formula & space group & system & functional & remark & result & observed \\
\hline
alpha-CuGaO$_{2}$ & - & substitutional Sb impurity at the Ga site, doped with 14.3% antimony & HSE & - & computed widest DOS gap near the Fermi level E$_{F}$ 2.424 eV; computed energy gap between occupied and unoccupied states 2.424 eV & undoped CuGaO2 (R-3m): band gap = 2.55 eV (powder, optical absorption) \\
Ag4SnSiS2Te4 & Cm & - & HSE & - & formation energy per atom -0.23 eV atom⁻¹ & - \\
Ni$_{3}$CuAl$_{2}$(1 1 0) slab & #123 & slab thickness = 4.1 Å & HISS & - & work function Φ 4.76 eV & - \\
CaZnGe & #187 & neutral Zn-site vacancy (site 1 of 2), 36-atom cell, μ$_{i}$ = μ$_{i}$(pure element) & LDA & doubtful: it includes the strain energy of another functional's geometry & ΔE$_{f}$ 1.25 eV & - \\
Sc$_{2}$CS & #166 & - & r²SCAN & - & cell volume per atom 15.3 Å^3/atom & - \\
Ba2CuH6 & I4/mmm & - & MACE-MPA-0 (machine-learned potential) & - & cell volume per atom 13.7 Å^3/atom & - \\
Pd5CuIn4 & P4/mmm & (110) surface, 4.5 Å film & GGA-PBEsol & - & work function Φ 4.57 eV & - \\
CuCo2As2O8 & P-1 & - & r²SCAN+rVV10 & - & formation energy per atom -1.27 eV atom⁻¹ & - \\
Zr6PtGe2 & P31m & neutral Pt-on-Ge antisite, 27-atom cell & TM & - & density of electronic states g(E) within roughly 0.4 eV on either side of the Fermi level 0.991 states/eV per atom & - \\
Ba2Sr3Pd & Immm & - & PET-OMAD-S (machine-learned potential) & - & cell volume per atom 47.3 Å^3/atom & - \\
B2 VRu & Pm-3m & Mn substituting for V, 25% Mn & r²SCAN+rVV10 & - & spin polarization P close to the Fermi level 49.53 %; net spin magnetization integrated over the cell 5.242 μ_B; max. atomic spin moment m$_{s}$ 3.612 μ_B & - \\
Lu$_{2}$VBiO$_{8}$ & #82 & - & r²SCAN & doubtful & electron effective mass m* 5.88 m0 & - \\
CsRbH$_{2}$Br$_{4}$ & #97 & - & GGA-PBEsol & doubtful & orientationally averaged effective hole mass (harmonic average) 1.074 m0 & - \\
A15 Ta$_{3}$Sn & - & substitutional Ru impurity at the Sn site, 1 of 8 replaced & optPBE-vdW & doubtful: it includes the strain energy of another functional's geometry & energy of substitution -0.65 eV & - \\
Mn$_{3}$Ga$_{2}$Al(1 0 0) slab & #65 & slab thickness = 7.6 Å & GGA-PBEsol & - & γ$_{surf}$ 1.90 J/m2 & - \\
zircon-type YbVO$_{4}$(1 1 0) slab & - & slab thickness = 4.9 Å & r²SCAN & 4f levels left out; 4f moments left out & computed E$_{g}$ (direct) 3.491 eV & YbVO4 (I41/amd): optical gap = 3.79 eV (at an unstated temperature, by optical absorption, on a single crystal) \\